Relaxed structures from a DFT study of Ir on In's site in InSb (F-43m)

They can include metastable forms and reference structures, such as a clean host or a free molecule. Learned potentials proposed many of the starting structures, and made any amorphous part.

A periodic cell (In26IrSb27), relaxed in r2SCAN+rVV10:
54
Lattice="9.7811 0 -9.7811 0 9.7811 -9.7811 9.7811 9.7811 0" pbc="T T T"
Sb 18.123 18.145 -18.134
Sb 11.354 11.158 -17.971
Sb 14.681 14.688 -17.947
In 9.775 6.608 -16.343
In 9.822 12.983 -16.316
In 16.309 13.068 -16.308
In 13.052 16.297 -16.296
Sb 11.425 8.144 -14.651
Sb 8.158 11.411 -14.653
Sb 14.672 11.456 -14.671
Sb 11.405 14.686 -14.662
Sb 17.947 14.685 -14.676
Sb 14.672 17.946 -14.67
In 13.018 6.479 -13.018
In 9.787 9.774 -13.026
In 13.039 13.067 -13.03
In 16.293 16.294 -13.043
Sb 11.391 4.817 -11.391
Sb 8.154 8.131 -11.408
Sb 14.651 8.138 -11.427
Sb 17.987 11.115 -11.37
Sb 4.906 11.409 -11.399
Sb 11.409 11.421 -11.41
Sb 8.157 14.704 -11.409
Sb 14.666 14.684 -11.386
Sb 11.206 18.144 -11.226
Ir 9.788 0.142 -9.776
In 9.78 6.492 -9.78
In 3.211 6.612 -9.776
In 16.349 6.604 -9.775
In 6.539 9.773 -9.774
In 13.025 9.769 -9.789
In 16.336 12.961 -9.812
In 9.779 13.06 -9.783
In 3.237 12.976 -9.737
Sb 8.169 4.817 -8.17
Sb 11.406 8.13 -8.155
Sb 8.154 11.421 -8.151
Sb 14.65 11.405 -8.16
Sb 11.402 14.701 -8.156
Sb 4.91 8.147 -8.134
In 6.561 0.037 -6.557
In 3.254 3.292 -6.528
In 6.541 6.479 -6.543
In 3.312 9.778 -6.464
In 9.772 9.768 -6.533
Sb 4.891 4.887 -4.889
Sb 8.137 8.133 -4.91
Sb 11.404 11.407 -4.914
In 6.462 9.762 -3.325
In 3.222 0.038 -3.221
In 6.53 3.288 -3.247
In 9.799 6.598 -3.221
In 9.749 12.969 -3.234

A periodic cell (In26IrSb27, atomic moments summing to 1.2 μB), relaxed in r2SCAN+rVV10:
54
Lattice="9.7811 0 -9.7811 0 9.7811 -9.7811 9.7811 9.7811 0" pbc="T T T"
In 16.33 16.325 -19.55
Sb 11.24 11.263 -18.094
Sb 18.093 18.023 -18.08
Sb 14.664 14.668 -17.929
In 9.782 6.544 -16.317
In 12.994 9.837 -16.348
In 16.294 13.041 -16.296
In 13.052 16.308 -16.292
Sb 11.422 8.158 -14.684
Sb 8.169 11.41 -14.666
Sb 14.67 11.404 -14.673
Sb 11.415 14.669 -14.677
Sb 17.923 14.673 -14.67
Sb 14.668 17.969 -14.675
In 16.287 16.314 -13.053
In 9.767 3.252 -13.013
In 13.056 6.542 -13.044
In 9.791 9.767 -13.035
In 16.349 9.835 -12.996
In 13.047 13.04 -13.048
In 9.793 16.323 -13.018
Sb 11.42 4.889 -11.419
Sb 8.151 8.138 -11.411
Sb 14.692 8.159 -11.413
Sb 4.891 11.405 -11.392
Sb 11.415 11.41 -11.413
Sb 8.154 14.669 -11.408
Sb 14.673 14.672 -11.417
Sb 18.095 11.272 -11.259
Sb 11.255 18.025 -11.255
In 6.553 3.246 -9.797
In 13.005 3.239 -9.765
In 3.236 6.545 -9.779
In 9.78 6.504 -9.78
In 6.527 9.766 -9.771
In 13.037 9.765 -9.788
In 9.783 13.038 -9.779
Ir 9.773 19.526 -9.786
Sb 11.407 8.139 -8.152
Sb 14.673 11.405 -8.171
Sb 8.14 4.889 -8.143
Sb 4.875 8.159 -8.143
Sb 8.147 11.411 -8.147
Sb 11.412 14.664 -8.147
In 6.578 0.028 -6.57
In 9.797 3.245 -6.553
In 3.269 3.262 -6.518
In 6.515 6.543 -6.507
In 9.773 9.768 -6.524
Sb 4.892 4.888 -4.889
Sb 8.148 8.157 -4.872
Sb 11.393 11.411 -4.893
In 6.522 3.267 -3.255
In 3.206 0.028 -3.208

A periodic cell (In26IrSb27, charge +2), relaxed in r2SCAN+rVV10:
54
Lattice="9.7811 0 -9.7811 0 9.7811 -9.7811 9.7811 9.7811 0" pbc="T T T"
Sb 11.197 11.241 -18.107
Sb 14.664 14.648 -17.959
Sb 18.05 18.086 -18.027
In 13.008 9.798 -16.319
Sb 11.411 8.167 -14.651
Sb 14.676 11.447 -14.681
Sb 11.425 14.644 -14.693
Sb 17.925 14.653 -14.681
Sb 14.669 17.887 -14.683
Sb 8.148 11.399 -14.625
In 9.776 9.766 -13.005
In 13.029 13.035 -13.025
In 16.303 16.28 -13.039
Sb 11.408 4.905 -11.421
Sb 8.135 8.13 -11.413
Sb 14.679 8.171 -11.423
Sb 4.904 11.395 -11.407
Sb 11.41 11.403 -11.409
Sb 14.677 14.646 -11.409
Sb 8.178 14.682 -11.409
Sb 11.293 18.083 -11.354
Sb 18.136 11.257 -11.255
In 9.774 6.525 -9.789
In 3.236 6.561 -9.782
In 6.53 9.765 -9.781
In 13.027 9.765 -9.789
In 9.783 13.029 -9.789
Ir 9.78 19.475 -9.802
In 6.554 3.232 -9.743
Sb 8.147 4.901 -8.153
Sb 11.411 8.132 -8.169
Sb 4.874 8.167 -8.157
Sb 8.15 11.406 -8.174
Sb 14.655 11.393 -8.166
Sb 11.39 14.684 -8.179
In 3.269 3.304 -6.553
In 9.782 9.772 -6.565
In 6.534 13.042 -6.554
In 6.511 0.051 -6.498
In 9.721 3.244 -6.521
In 6.489 6.53 -6.519
In 13.038 6.501 -6.55
In 0.03 6.554 -6.522
Sb 11.412 11.408 -4.954
Sb 4.89 4.883 -4.895
Sb 8.148 8.166 -4.929
In 3.277 0.06 -3.302
In 0.06 3.252 -3.274
In 3.287 6.529 -3.273
In 9.761 6.545 -3.289
In 6.516 3.297 -3.24
In 6.562 9.795 -3.247
In 3.217 3.229 -0.045
In 6.547 6.557 -0.027

A periodic cell (In26IrSb27, charge -2), relaxed in r2SCAN+rVV10 with forces of up to 0.22 eV/Å left:
54
Lattice="9.7811 0 -9.7811 0 9.7811 -9.7811 9.7811 9.7811 0" pbc="T T T"
In 12.965 12.988 -19.486
Sb 18.183 18.012 -18.175
Sb 11.21 11.224 -18.108
Sb 14.646 14.672 -17.944
In 12.958 9.862 -16.377
In 9.855 13.004 -16.358
In 16.423 19.526 -16.43
In 16.259 13.036 -16.293
In 13.071 16.313 -16.281
Sb 11.413 8.128 -14.72
Sb 8.169 11.401 -14.709
Sb 14.65 11.367 -14.695
Sb 11.418 14.672 -14.695
Sb 17.89 14.69 -14.678
Sb 14.656 18.038 -14.684
In 9.796 9.755 -13.067
In 6.501 12.995 -13.055
In 13.06 13.034 -13.077
In 16.253 16.334 -13.077
In 13.04 6.545 -13.027
In 16.351 9.87 -13.008
In 19.466 13.038 -13.009
In 9.819 16.291 -13.005
Sb 11.412 4.859 -11.422
Sb 8.147 8.139 -11.416
Sb 14.729 8.143 -11.417
Sb 4.843 11.395 -11.393
Sb 11.418 11.404 -11.425
Sb 8.126 14.641 -11.436
Sb 14.655 14.693 -11.433
Sb 18.08 11.26 -11.283
Sb 11.135 18.014 -11.192
In 16.342 13.028 -9.877
In 9.782 6.49 -9.779
In 6.493 9.755 -9.769
In 13.066 9.761 -9.799
Ir 19.523 9.81 -9.815
In 9.78 13.043 -9.781
In 12.96 16.32 -9.828
In 6.578 16.306 -9.737
Sb 8.139 4.857 -8.151
Sb 4.831 8.135 -8.155
Sb 11.411 8.148 -8.152
Sb 14.713 11.409 -8.185
Sb 8.135 11.403 -8.146
Sb 11.431 14.643 -8.125
In 9.732 16.303 -6.572
In 6.523 6.543 -6.536
In 9.763 9.761 -6.498
In 13.064 12.998 -6.507
Sb 4.891 4.891 -4.89
Sb 11.376 11.421 -4.86
Sb 8.142 8.132 -4.849
In 12.9 9.749 -3.15

A periodic cell (In26IrSb27, charge -2, atomic moments summing to 1.3 μB), relaxed in r2SCAN+rVV10:
54
Lattice="9.7811 0 -9.7811 0 9.7811 -9.7811 9.7811 9.7811 0" pbc="T T T"
In 13.002 12.967 -19.496
In 16.363 16.382 -19.489
Sb 18.104 18.147 -18.113
Sb 11.316 11.223 -18.019
Sb 14.671 14.673 -17.954
In 19.488 16.383 -16.363
In 13.035 9.814 -16.308
In 9.846 12.969 -16.333
In 16.288 13.062 -16.288
In 13.047 16.274 -16.298
In 16.343 19.527 -16.341
Sb 11.412 8.137 -14.685
Sb 8.14 11.415 -14.674
Sb 14.669 11.407 -14.674
Sb 11.397 14.67 -14.672
Sb 17.954 14.668 -14.668
Sb 14.675 17.918 -14.669
In 9.787 9.778 -13.052
In 13.06 13.061 -13.051
In 13.02 6.51 -13.019
In 16.305 9.817 -13.037
In 19.504 12.958 -12.998
In 6.539 13.067 -13.018
In 16.302 16.272 -13.04
In 9.858 16.377 -12.987
In 13.003 19.526 -13.002
Sb 11.404 4.827 -11.405
Sb 8.154 8.14 -11.408
Sb 14.683 8.137 -11.414
Sb 4.884 11.413 -11.418
Sb 11.413 11.42 -11.413
Sb 8.156 14.73 -11.408
Sb 14.677 14.67 -11.383
Sb 18.033 11.197 -11.314
Sb 11.226 18.146 -11.246
In 12.975 16.386 -9.854
Ir 9.791 0.104 -9.774
In 9.781 6.48 -9.779
In 6.51 9.778 -9.775
In 13.053 9.776 -9.784
In 16.349 12.957 -9.836
In 9.78 13.075 -9.783
Sb 8.157 4.827 -8.154
Sb 4.876 8.137 -8.15
Sb 11.408 8.137 -8.152
Sb 11.403 14.728 -8.157
Sb 8.149 11.42 -8.15
Sb 14.672 11.414 -8.14
In 6.542 6.511 -6.541
In 9.775 9.776 -6.506
In 13.024 13.073 -6.539
Sb 4.891 4.896 -4.889
Sb 8.146 8.136 -4.876
Sb 11.422 11.415 -4.89

A periodic cell (In26IrSb27, charge -4), relaxed in r2SCAN+rVV10 with forces of up to 0.12 eV/Å left:
54
Lattice="9.7811 0 -9.7811 0 9.7811 -9.7811 9.7811 9.7811 0" pbc="T T T"
In 12.95 12.947 -19.467
In 16.371 16.381 -19.424
Sb 11.175 11.183 -18.172
Sb 14.649 14.645 -17.973
Sb 18.045 18.183 -18.048
In 12.952 9.908 -16.395
In 9.875 12.936 -16.389
In 19.431 16.377 -16.383
In 16.262 13.069 -16.256
In 13.024 16.23 -16.318
In 16.292 19.487 -16.295
Sb 11.4 8.157 -14.735
Sb 8.123 11.436 -14.696
Sb 14.672 11.359 -14.673
Sb 11.368 14.643 -14.698
Sb 14.677 17.823 -14.673
Sb 17.976 14.654 -14.65
In 9.782 9.788 -13.08
In 13.082 13.065 -13.087
In 13.061 19.482 -13.051
In 13.021 6.571 -13.025
In 19.457 12.929 -12.961
In 6.551 13.081 -12.999
In 16.325 16.234 -13.025
In 9.917 16.372 -12.969
In 16.389 9.906 -12.944
Sb 11.416 4.845 -11.434
Sb 8.155 8.152 -11.406
Sb 14.727 8.155 -11.402
Sb 4.862 11.434 -11.424
Sb 11.419 11.431 -11.423
Sb 14.697 14.649 -11.379
Sb 8.161 14.771 -11.394
Sb 11.305 18.171 -11.307
Sb 18.161 11.184 -11.168
In 16.385 12.946 -9.871
In 12.981 16.375 -9.916
In 9.781 6.466 -9.78
In 6.489 9.79 -9.772
In 13.078 9.79 -9.781
In 9.786 13.09 -9.776
Ir 9.788 19.441 -9.789
Sb 11.407 8.149 -8.155
Sb 4.834 8.155 -8.156
Sb 11.411 14.771 -8.159
Sb 8.134 4.852 -8.131
Sb 8.145 11.433 -8.136
Sb 14.696 11.439 -8.127
In 6.537 6.571 -6.526
In 9.78 9.784 -6.48
In 13.009 13.076 -6.545
Sb 4.889 4.919 -4.884
Sb 11.435 11.429 -4.857
Sb 8.16 8.157 -4.822

A periodic cell (In26IrSb27, charge -3, atomic moments summing to 0.6 μB), relaxed in r2SCAN+rVV10 with forces of up to 0.21 eV/Å left:
54
Lattice="9.7811 0 -9.7811 0 9.7811 -9.7811 9.7811 9.7811 0" pbc="T T T"
In 12.965 12.967 -19.479
In 16.366 16.325 -19.48
Sb 18.148 18.069 -18.154
Sb 11.213 11.208 -18.136
Sb 14.645 14.659 -17.956
In 12.959 9.87 -16.385
In 9.867 12.962 -16.381
In 19.471 16.322 -16.371
In 16.395 19.479 -16.404
In 16.256 13.04 -16.284
In 13.057 16.281 -16.29
Sb 11.404 8.128 -14.735
Sb 8.149 11.403 -14.719
Sb 14.658 11.357 -14.687
Sb 11.394 14.653 -14.707
Sb 17.911 14.675 -14.672
Sb 14.669 17.966 -14.69
In 9.789 9.763 -13.081
In 13.066 13.045 -13.087
In 16.268 16.297 -13.063
In 13.032 6.55 -13.03
In 16.367 9.876 -12.986
In 6.519 13.009 -13.041
In 19.461 13 -13.003
In 9.854 16.312 -13.001
In 12.952 19.488 -12.978
Sb 11.416 4.848 -11.43
Sb 8.149 8.14 -11.417
Sb 14.732 8.137 -11.414
Sb 4.842 11.4 -11.414
Sb 11.42 11.405 -11.43
Sb 8.136 14.68 -11.428
Sb 14.676 14.665 -11.414
Sb 18.117 11.232 -11.258
Sb 11.207 18.053 -11.243
In 16.365 12.976 -9.89
In 12.97 16.322 -9.865
In 9.782 6.476 -9.784
In 6.486 9.762 -9.777
In 13.075 9.767 -9.796
In 9.781 13.05 -9.786
Sb 8.138 4.842 -8.154
Sb 4.83 8.13 -8.161
Sb 11.41 8.144 -8.156
Sb 14.718 11.408 -8.166
Sb 8.135 11.406 -8.146
Sb 11.419 14.68 -8.139
In 6.53 6.538 -6.541
In 9.769 9.764 -6.491
In 13.046 13.01 -6.529
Sb 4.888 4.892 -4.892
Sb 11.399 11.417 -4.859
Sb 8.145 8.132 -4.846
Ir 9.777 9.768 -0.039

A periodic cell (In26IrSb27, charge -1, atomic moments summing to 0.6 μB), relaxed in r2SCAN+rVV10:
54
Lattice="9.7811 0 -9.7811 0 9.7811 -9.7811 9.7811 9.7811 0" pbc="T T T"
In 13.001 12.984 -19.485
In 16.351 16.354 -19.53
Sb 18.146 18.079 -18.145
Sb 11.312 11.208 -17.996
Sb 14.669 14.687 -17.935
In 6.601 9.788 -16.373
In 13.045 9.807 -16.285
In 9.844 12.998 -16.315
In 16.29 13.061 -16.292
In 13.059 16.313 -16.283
In 19.533 16.356 -16.341
Sb 11.423 8.131 -14.67
Sb 8.165 11.408 -14.666
Sb 14.667 11.421 -14.669
Sb 11.415 14.688 -14.665
Sb 17.929 14.687 -14.667
Sb 14.667 17.989 -14.665
In 16.289 9.804 -13.054
In 13.022 6.492 -13.015
In 9.794 9.765 -13.036
In 6.517 13.038 -13.029
In 19.493 12.986 -13.004
In 13.052 13.061 -13.039
In 9.812 16.35 -12.997
In 16.279 16.312 -13.049
Sb 11.399 4.82 -11.399
Sb 8.154 8.134 -11.403
Sb 14.677 8.131 -11.421
Sb 4.88 11.405 -11.384
Sb 11.413 11.418 -11.41
Sb 8.142 14.684 -11.417
Sb 14.669 14.688 -11.392
Sb 18.022 11.179 -11.327
Sb 11.173 18.081 -11.2
Ir 9.784 0.103 -9.767
In 9.778 6.476 -9.779
In 6.521 9.766 -9.764
In 13.038 9.759 -9.792
In 16.339 12.977 -9.836
In 9.78 13.063 -9.778
In 12.98 16.365 -9.797
Sb 8.157 4.822 -8.156
Sb 11.4 8.131 -8.154
Sb 14.671 11.4 -8.166
Sb 4.882 8.138 -8.134
Sb 8.147 11.419 -8.145
Sb 11.416 14.68 -8.135
In 3.26 3.256 -6.515
In 6.537 6.495 -6.538
In 9.764 9.762 -6.518
Sb 4.889 4.883 -4.887
Sb 8.135 8.129 -4.884
Sb 11.387 11.406 -4.886
In 3.173 0.01 -3.174

A periodic cell (In26IrSb27, charge +1, atomic moments summing to 0.6 μB), relaxed in r2SCAN+rVV10:
54
Lattice="9.7811 0 -9.7811 0 9.7811 -9.7811 9.7811 9.7811 0" pbc="T T T"
Sb 18.063 18.106 -18.069
Sb 11.286 11.199 -18.044
Sb 14.671 14.673 -17.943
In 9.793 6.588 -16.315
In 13.054 9.794 -16.281
In 9.788 12.998 -16.306
In 13.044 16.296 -16.304
Sb 14.672 11.456 -14.671
Sb 11.412 14.672 -14.668
Sb 17.936 14.671 -14.676
Sb 14.672 17.923 -14.671
Sb 11.425 8.158 -14.648
Sb 8.161 11.406 -14.634
In 9.786 9.767 -13.009
In 13.033 13.056 -13.022
In 16.301 16.294 -13.037
Sb 11.403 4.849 -11.403
Sb 8.154 8.125 -11.402
Sb 14.658 8.157 -11.427
Sb 4.917 11.403 -11.398
Sb 11.408 11.417 -11.404
Sb 8.165 14.704 -11.402
Sb 14.673 14.67 -11.396
Sb 18.053 11.19 -11.3
Sb 11.268 18.103 -11.287
Ir 9.781 0.004 -9.782
In 9.779 6.492 -9.779
In 3.237 6.588 -9.764
In 16.324 6.582 -9.789
In 6.544 9.767 -9.773
In 13.019 9.764 -9.788
In 3.241 12.993 -9.775
In 16.325 12.991 -9.77
In 9.778 13.052 -9.783
Sb 8.162 4.848 -8.152
Sb 11.404 8.125 -8.16
Sb 8.153 11.418 -8.157
Sb 14.641 11.4 -8.161
Sb 11.394 14.7 -8.164
Sb 4.905 8.16 -8.134
In 6.531 0.058 -6.521
In 3.252 3.299 -6.535
In 6.524 6.497 -6.524
In 9.777 9.767 -6.549
In 6.53 13.057 -6.537
Sb 4.89 4.881 -4.89
Sb 8.139 8.156 -4.913
Sb 11.403 11.404 -4.927
In 3.255 0.057 -3.255
In 3.26 6.496 -3.252
In 6.508 9.788 -3.282
In 6.532 3.297 -3.241
In 9.779 6.58 -3.25
In 9.788 12.998 -3.249

A periodic cell (In63IrSb64), relaxed in r2SCAN+rVV10:
128
Lattice="-13.0415 0 13.0415 0 13.0415 13.0415 -13.0415 13.0415 0" pbc="T T T"
In -3.198 0.034 3.201
In -13.047 9.887 3.203
In -6.507 9.764 3.26
Sb -4.889 4.883 4.885
Sb -8.151 8.148 4.891
Sb -11.387 11.411 4.903
Sb -14.656 14.672 4.901
In -6.52 0.011 6.521
In -3.255 3.271 6.526
In -6.524 6.514 6.518
In -16.293 9.793 6.519
In -9.782 9.763 6.536
In -3.264 9.76 6.498
In -13.026 13.035 6.528
In -6.521 13.032 6.52
Sb -4.895 8.147 8.146
Sb -8.156 4.883 8.154
Sb -11.413 8.13 8.166
Sb -14.661 11.413 8.162
Sb -8.154 11.408 8.15
Sb -17.927 14.675 8.16
Sb -11.407 14.679 8.155
Sb -14.665 17.944 8.157
In -9.842 0.034 9.84
In -6.52 3.27 9.79
In -9.808 6.477 9.802
In -3.252 6.541 9.789
In -19.566 9.794 9.793
In -13.041 9.769 9.789
In -6.542 9.761 9.777
In -16.293 13.043 9.79
In -9.782 13.041 9.781
In -13.034 16.311 9.786
Sb -11.431 4.817 11.431
Sb -14.666 8.134 11.417
Sb -8.17 8.128 11.412
Sb -17.92 11.413 11.422
Sb -11.413 11.41 11.411
Sb -4.905 11.408 11.383
Sb -21.187 14.67 11.431
Sb -14.667 14.683 11.416
Sb -8.156 14.679 11.406
Sb -17.926 17.943 11.418
Sb -11.415 17.954 11.416
Sb -14.669 21.231 11.409
Ir -13.046 0.181 13.037
In -13.043 6.486 13.04
In -16.294 9.77 13.042
In -9.791 9.77 13.04
In -22.888 9.891 13.042
In -3.192 9.892 13.038
In -13.042 13.042 13.041
In -6.53 13.032 13.022
In -3.212 16.211 13.001
In -16.296 16.311 13.049
In -9.787 16.311 13.035
In -13.041 19.598 13.042
In -19.555 13.034 13.058
In -22.872 16.216 13.089
In -19.557 19.574 13.053
Sb -14.455 24.688 14.467
Sb -24.497 14.397 14.643
Sb -14.652 4.817 14.653
Sb -17.917 8.131 14.67
Sb -11.418 8.132 14.665
Sb -21.183 11.415 14.699
Sb -14.671 11.409 14.671
Sb -8.162 11.411 14.661
Sb -17.927 14.679 14.677
Sb -11.416 14.682 14.667
Sb -4.9 14.665 14.655
Sb -21.211 17.91 14.674
Sb -8.157 17.945 14.665
Sb -14.666 17.954 14.668
Sb -17.89 21.249 14.652
Sb -11.414 21.235 14.672
In -16.281 6.477 16.276
In -13.042 9.769 16.293
In -6.513 9.797 16.293
In -16.301 13.04 16.301
In -9.791 13.042 16.292
In -26.039 16.222 16.262
In -19.547 16.316 16.311
In -13.047 16.311 16.297
In -6.526 16.311 16.291
In -22.816 19.566 16.308
In -16.292 19.595 16.295
In -9.793 19.584 16.29
In -22.755 13.051 16.376
Sb -14.671 8.127 17.913
Sb -17.932 11.407 17.929
Sb -11.421 11.411 17.921
Sb -14.676 14.679 17.926
Sb -8.157 14.673 17.924
Sb -24.448 17.912 17.916
Sb -11.418 17.947 17.926
Sb -17.919 17.965 17.927
Sb -21.184 21.21 17.936
Sb -14.655 21.244 17.899
Sb -17.894 24.472 17.899
Sb -21.155 14.705 17.97
In -9.786 9.797 19.566
In -13.059 13.032 19.553
In -22.813 16.317 19.579
In -16.305 16.314 19.552
In -9.789 16.312 19.554
In -26.07 19.574 19.567
In -19.559 19.576 19.565
In -13.057 19.571 19.56
Sb -14.696 11.404 21.175
Sb -17.966 14.7 21.157
Sb -11.425 14.668 21.178
Sb -14.673 17.909 21.213
Sb -21.196 17.965 21.207
Sb -24.466 21.245 21.229
Sb -17.933 21.207 21.194
Sb -21.224 24.472 21.23
In -16.37 13.042 22.748
In -19.57 16.313 22.82
In -22.827 19.595 22.835
In -16.305 19.559 22.819
In -13.036 9.886 22.882
In -13.08 16.218 22.86
Sb -14.631 14.404 24.478
Sb -17.907 17.906 24.454
Sb -21.228 21.247 24.474
Sb -24.663 24.688 24.662
In -19.564 19.57 26.069

A periodic cell (In63IrSb64, charge -1, atomic moments summing to 0.6 μB), relaxed in r2SCAN+rVV10:
128
Lattice="-13.0415 0 13.0415 0 13.0415 13.0415 -13.0415 13.0415 0" pbc="T T T"
In -3.151 0.005 3.157
In -6.523 9.775 3.252
Sb -4.887 4.878 4.885
Sb -8.151 8.143 4.891
Sb -11.393 11.403 4.877
Sb -14.644 14.671 4.876
In -6.522 -0.002 6.522
In -6.522 6.508 6.519
In -16.3 9.793 6.511
In -9.788 9.772 6.524
In -3.257 9.771 6.514
In -13.021 13.029 6.506
In -6.521 13.042 6.521
In -16.29 16.291 6.513
Sb -4.893 8.143 8.148
Sb -8.147 11.4 8.147
Sb -11.405 14.671 8.148
Sb -14.667 17.933 8.147
Sb -8.157 4.878 8.154
Sb -11.408 8.13 8.158
Sb -14.659 11.412 8.151
Sb -17.931 14.67 8.157
In -9.806 6.481 9.803
In -19.578 9.794 9.787
In -13.043 9.765 9.783
In -6.524 9.772 9.787
In -16.297 13.033 9.786
In -9.775 13.037 9.776
In -19.578 16.289 9.799
In -13.032 16.305 9.781
In -16.298 19.562 9.786
In -9.892 0.007 9.886
Sb -11.425 4.825 11.426
Sb -14.667 8.131 11.416
Sb -8.16 8.13 11.408
Sb -17.932 11.412 11.424
Sb -11.409 11.404 11.408
Sb -4.872 11.403 11.39
Sb -21.215 14.668 11.444
Sb -14.67 14.676 11.413
Sb -8.145 14.672 11.406
Sb -17.938 17.931 11.416
Sb -11.413 17.947 11.415
Sb -14.677 21.207 11.401
Ir -13.043 0.133 13.042
In -13.042 6.477 13.04
In -16.301 9.765 13.04
In -9.784 9.765 13.042
In -13.041 13.036 13.041
In -6.505 13.026 13.019
In -9.779 16.305 13.033
In -13.041 19.595 13.042
In -19.577 13.03 13.062
In -22.881 16.237 13.113
In -16.302 16.306 13.051
In -19.559 19.569 13.056
In -16.231 22.894 13.059
Sb -14.427 24.609 14.449
Sb -24.541 14.463 14.61
Sb -4.871 14.666 14.643
Sb -14.657 4.827 14.659
Sb -17.927 8.132 14.674
Sb -11.417 8.13 14.666
Sb -21.212 11.409 14.69
Sb -14.675 11.405 14.674
Sb -8.151 11.41 14.659
Sb -17.937 14.674 14.679
Sb -11.413 14.676 14.67
Sb -21.207 17.921 14.676
Sb -14.668 17.947 14.669
Sb -8.145 17.933 14.668
Sb -17.903 21.23 14.659
Sb -11.406 21.211 14.682
In -16.282 6.482 16.276
In -13.041 9.765 16.299
In -6.504 9.797 16.298
In -16.308 13.037 16.307
In -9.785 13.034 16.297
In -22.809 13.079 16.323
In -26.017 16.251 16.264
In -19.561 16.312 16.316
In -13.05 16.306 16.303
In -6.509 16.289 16.284
In -22.809 19.571 16.314
In -16.299 19.583 16.301
In -9.788 19.562 16.295
In -13.064 22.885 16.25
Sb -14.676 8.129 17.921
Sb -17.939 11.401 17.934
Sb -11.423 11.411 17.93
Sb -14.679 14.673 17.936
Sb -8.153 14.671 17.929
Sb -24.443 17.928 17.927
Sb -11.416 17.935 17.937
Sb -17.926 17.952 17.929
Sb -21.181 21.219 17.94
Sb -14.664 21.223 17.914
Sb -17.882 24.487 17.886
Sb -21.173 14.682 17.952
In -9.782 9.797 19.576
In -13.063 13.028 19.575
In -22.807 16.31 19.568
In -16.313 16.31 19.562
In -9.798 16.29 19.571
In -26.069 19.57 19.567
In -19.56 19.574 19.565
In -13.059 19.567 19.56
Sb -14.691 11.4 21.203
Sb -17.948 14.679 21.175
Sb -11.44 14.67 21.207
Sb -14.678 17.925 21.204
Sb -21.193 17.951 21.202
Sb -24.46 21.225 21.216
Sb -17.94 21.217 21.191
Sb -21.241 24.488 21.243
In -16.313 13.077 22.803
In -19.559 16.31 22.815
In -22.82 19.583 22.828
In -16.314 19.566 22.813
In -13.107 16.247 22.865
In -26.062 22.888 22.879
Sb -14.584 14.468 24.52
Sb -17.916 17.92 24.453
Sb -21.218 21.231 24.468
Sb -24.692 24.611 24.684
In -16.246 16.236 26.017
In -19.566 19.568 26.066
In -22.891 22.894 26.065

A periodic cell (In63IrSb64, charge +1, atomic moments summing to 0.6 μB), relaxed in r2SCAN+rVV10:
128
Lattice="-13.0415 0 13.0415 0 13.0415 13.0415 -13.0415 13.0415 0" pbc="T T T"
In -3.234 0.042 3.24
In -13.034 9.854 3.23
In -13.032 16.244 3.234
In -6.532 3.276 3.255
In -9.791 6.542 3.25
In -3.255 6.501 3.253
In -6.512 9.77 3.268
Sb -4.889 4.882 4.888
Sb -8.152 8.147 4.89
Sb -11.394 11.418 4.905
Sb -14.66 14.668 4.914
In -6.52 0.017 6.521
In -9.783 3.278 6.503
In -3.26 3.277 6.536
In -13.048 6.528 6.521
In -6.523 6.516 6.519
In -16.294 9.789 6.531
In -9.773 9.769 6.533
In -3.271 9.769 6.506
In -13.029 13.032 6.545
In -9.777 16.31 6.539
Sb -4.893 8.146 8.148
Sb -8.154 4.882 8.153
Sb -11.413 8.144 8.162
Sb -14.664 11.41 8.169
Sb -8.152 11.417 8.152
Sb -17.925 14.669 8.164
Sb -11.409 14.679 8.163
Sb -14.662 17.943 8.162
In -9.807 0.043 9.802
In -6.512 3.276 9.786
In -16.299 6.519 9.785
In -9.79 6.501 9.788
In -3.254 6.54 9.788
In -19.556 9.79 9.792
In -13.039 9.773 9.794
In -6.532 9.769 9.771
In -16.291 13.042 9.795
In -9.785 13.039 9.787
In -13.039 16.307 9.791
In -6.528 16.309 9.785
In -9.787 19.58 9.796
Sb -11.421 4.85 11.421
Sb -14.666 8.14 11.418
Sb -8.161 8.143 11.414
Sb -17.917 11.41 11.421
Sb -11.413 11.411 11.415
Sb -4.902 11.418 11.392
Sb -21.177 14.665 11.424
Sb -14.666 14.679 11.418
Sb -8.159 14.678 11.41
Sb -17.922 17.942 11.421
Sb -11.416 17.944 11.418
Sb -14.664 21.222 11.415
Ir -13.043 0.029 13.039
In -19.562 6.527 13.037
In -13.043 6.501 13.042
In -6.52 6.527 13.046
In -16.291 9.773 13.044
In -9.793 9.773 13.04
In -3.221 9.858 13.029
In -13.041 13.042 13.042
In -6.54 13.033 13.028
In -22.86 16.24 13.05
In -3.226 16.241 13.037
In -16.294 16.307 13.045
In -9.787 16.308 13.039
In -13.042 19.581 13.041
In -22.86 9.857 13.053
In -19.543 13.032 13.055
Sb -14.514 24.638 14.526
Sb -24.57 14.452 14.564
Sb -14.66 4.849 14.665
Sb -17.922 8.144 14.67
Sb -11.417 8.139 14.666
Sb -21.183 11.42 14.691
Sb -14.668 11.411 14.669
Sb -8.164 11.409 14.662
Sb -17.924 14.677 14.674
Sb -11.416 14.68 14.665
Sb -4.906 14.666 14.662
Sb -21.214 17.906 14.676
Sb -14.666 17.945 14.666
Sb -8.161 17.945 14.663
Sb -17.904 21.232 14.665
Sb -11.419 21.224 14.666
In -9.78 6.524 16.301
In -13.042 9.774 16.29
In -6.524 9.793 16.293
In -16.297 13.039 16.296
In -9.791 13.043 16.288
In -22.812 13.052 16.318
In -19.548 16.309 16.304
In -13.043 16.309 16.292
In -16.289 19.582 16.293
Sb -14.669 8.143 17.921
Sb -17.932 11.418 17.929
Sb -11.417 11.41 17.916
Sb -21.187 14.696 17.938
Sb -14.674 14.68 17.92
Sb -8.158 14.668 17.921
Sb -24.444 17.908 17.915
Sb -11.42 17.946 17.921
Sb -17.925 17.958 17.928
Sb -21.187 21.198 17.933
Sb -14.666 21.23 17.911
Sb -17.911 24.452 17.916
In -13.053 13.034 19.537
In -13.037 6.527 19.563
In -9.786 9.792 19.554
In -19.561 13.046 19.564
In -16.3 16.31 19.55
In -19.559 19.573 19.564
Sb -14.687 11.416 21.175
Sb -17.934 14.695 21.19
Sb -11.42 14.669 21.168
Sb -14.674 17.91 21.211
Sb -21.192 17.957 21.202
Sb -24.453 21.228 21.216
Sb -17.931 21.196 21.197
Sb -21.21 24.453 21.213
In -16.31 13.049 22.807
In -13.047 16.246 22.847
In -13.048 9.854 22.852
Sb -17.908 17.908 24.454
Sb -21.216 21.232 24.462
Sb -14.553 14.461 24.562
Sb -24.604 24.638 24.604
